r2SCAN+U gives GdZn7Ni12O31F (space group Cm, No. 8) a bulk modulus of 163 GPa.

r2SCAN gives Hf3Si2N2 (space group P63/mmc) a bulk modulus of 200 GPa.

r2SCAN predicts that LiAgZn4Al2O8 (space group P21) has a bulk modulus of 128 GPa.

r2SCAN+rVV10 predicts that In2V3Cl8 (space group C2/m) has a bulk modulus of 22 GPa.

r2SCAN+rVV10 predicts that Mg4TeSe3 (space group P3m1, No. 156) has a bulk modulus of 47 GPa.

r2SCAN predicts that HfGeO4 (space group P2_1/c, No. 14) has a bulk modulus of 168 GPa. As measured, HfGeO4 (I41/a) has a bulk modulus of 242 GPa (high-pressure angle-dispersive powder X-ray diffraction).

r2SCAN gives TaSi2 (space group Fddd, No. 70) a bulk modulus of 175 GPa. Measurements on TaSi2 (P6422) find a bulk modulus of 192.5 GPa (295 K, resonant ultrasound spectroscopy).

r2SCAN+rVV10 predicts that Sc2SiAs (space group Cmcm, No. 63) has a bulk modulus of 97 GPa.